{"compound": "PdCuGa₂", "space_group": "P4/mmm, no. 123", "method": "HSE", "volume [Å³ per atom]": 14.2}
{"compound": "anti-CdI2-type Ta₂C", "system": "under biaxial strain of -1.5% in the (101̄0) plane", "observed": "unstrained Ta2C (P-3m1): volume 13.77 Å³/atom (293 K, diffraction)", "method": "r²SCAN", "volume [Å³ per atom]": 13.6}
{"compound": "C4H20B4Br2N2O6", "space_group": "P-1", "system": "at 3 GPa", "method": "HSE06+D3(BJ)", "volume [Å³ per atom]": 8.3}
{"compound": "Ti₂Te₃", "space_group": "R3̄, no. 148", "system": "under biaxial strain of -3% in the (101̄0) plane", "method": "PET-OMat-S (machine-learned potential)", "volume [Å³ per atom]": 24.6}
{"compound": "hexagonal USi₂", "observed": "volume 20.08 Å³/atom (diffraction)", "method": "PET-OMat-S (machine-learned potential)", "volume [Å³ per atom]": 17.9}
{"compound": "TiPdNi₄", "space_group": "F4̄3m, no. 216", "system": "+1.2% uniaxial deformation along [001]", "method": "vdW-DF2", "volume [Å³ per atom]": 13.3}
{"compound": "Sc5Co", "space_group": "C2/m", "method": "PET-OMat-S (machine-learned potential)", "volume [Å³ per atom]": 21.6}
{"compound": "Mo₃Se₂S₂Te₂", "space_group": "Cm, no. 8", "method": "r2SCAN+rVV10", "volume [Å³ per atom]": 21.3}
{"compound": "MgRuGa", "space_group": "Amm2, no. 38", "method": "GGA-PBEsol", "volume [Å³ per atom]": 14.6}
{"compound": "Rh₆Pt", "space_group": "C2/m, no. 12", "method": "r²SCAN", "volume [Å³ per atom]": 13.9}
{"compound": "IF₃", "space_group": "P1̄, no. 2", "method": "rev-vdW-DF2", "remark": "doubtful: it relaxed to a cell whose proportions differ from the given one's by over 8%", "volume [Å³ per atom]": 17.0}
{"compound": "orthorhombic tridymite (SiO₂)", "space_group": "C222₁, no. 20", "system": "under biaxial strain of +1.6% in the (010) plane", "observed": "unstrained SiO2 (C2221): volume 15.08 Å³/atom (diffraction)", "method": "MACE-MPA-0 (machine-learned potential)", "volume [Å³ per atom]": 16.2}
{"compound": "NbCo₄Mo₅", "space_group": "P4/mmm, no. 123", "method": "GGA-PBEsol", "remark": "doubtful: the cells may be in different spin or electronic states, so their differences needn't come from the stated change", "volume [Å³ per atom]": 13.5}
{"compound": "CoAgNi₄Al₈", "space_group": "P2/m, no. 10", "method": "GGA-PBEsol", "volume [Å³ per atom]": 13.4}
{"compound": "RuO2", "space_group": "P42/mnm", "system": "-3% biaxial strain in the (001) plane", "observed": "unstrained RuO2 (P42/mnm): volume 10.45 Å³/atom (diffraction)", "method": "optB88-vdW", "volume [Å³ per atom]": 10.3}
{"compound": "beta-O", "method": "r2SCAN+D3(BJ)", "remark": "doubtful", "volume [Å³ per atom]": 17.4}
{"compound": "ZrTe₅", "space_group": "Cmcm, no. 63", "system": "under biaxial strain of -1% in the (001) plane", "method": "rev-vdW-DF2", "volume [Å³ per atom]": 32.9}
{"compound": "CaK₂Se₂", "space_group": "P3̄m1, no. 164", "system": "under biaxial strain of +0.8% in the (101̄0) plane", "method": "DFT-LDA", "volume [Å³ per atom]": 29.3}
{"compound": "RuNiSi", "space_group": "P4/nmm, no. 129", "method": "PET-OMat-S (machine-learned potential)", "volume [Å³ per atom]": 12.4}
{"compound": "SrZrSe₃", "space_group": "Pnma, no. 62", "system": "+1% uniaxial deformation along [001]", "method": "GGA-PBEsol", "volume [Å³ per atom]": 25.0}
{"compound": "BaMgZn₂", "space_group": "R3m, no. 160", "method": "GGA-PBEsol", "volume [Å³ per atom]": 26.4}
{"compound": "CaIrPd", "space_group": "Imma", "method": "HISS", "volume [Å³ per atom]": 18.3}
{"compound": "IrPdNi₄Ge₄Si₂", "space_group": "I4mm, no. 107", "system": "under biaxial strain of +2.4% in the (100) plane", "method": "r²SCAN", "volume [Å³ per atom]": 14.1}
{"compound": "InGa3P2As2", "space_group": "R3m", "method": "PET-OMAD-S (machine-learned potential)", "volume [Å³ per atom]": 22.7}
{"compound": "C₁₀H₁₀F₆IN₂P", "space_group": "C2/m, no. 12", "system": "under biaxial strain of -1.5% in the (100) plane", "observed": "unstrained C10H10F6IN2P (C2/m): volume 12.51 Å³/atom (240 K, diffraction)", "method": "r2SCAN+D3(BJ)", "volume [Å³ per atom]": 11.5}
{"compound": "Al₄N₂AsSb", "space_group": "P3m1, no. 156", "system": "pressurized to 20 GPa", "method": "PET-OMat-S (machine-learned potential)", "volume [Å³ per atom]": 13.8}
{"compound": "NpGa₃", "space_group": "P4/mmm, no. 123", "method": "PET-OMat-S (machine-learned potential)", "remark": "not the ground state", "volume [Å³ per atom]": 19.5}
{"compound": "Co₃Ir₂Si₅", "space_group": "C2/m, no. 12", "method": "PET-MAD-S 1.6 (machine-learned potential)", "volume [Å³ per atom]": 11.9}
{"compound": "Ti₂CoNiSi₂", "space_group": "R3m, no. 160", "method": "HISS", "volume [Å³ per atom]": 14.2}
{"compound": "TiSiSe", "space_group": "P4/nmm, no. 129", "method": "GGA-PBEsol", "volume [Å³ per atom]": 15.7}
{"compound": "PbCdSTe", "space_group": "R3m, no. 160", "method": "MS1", "volume [Å³ per atom]": 35.0}
{"compound": "TiOsFeAl", "space_group": "F4̄3m, no. 216", "method": "DFT-LDA", "volume [Å³ per atom]": 12.7}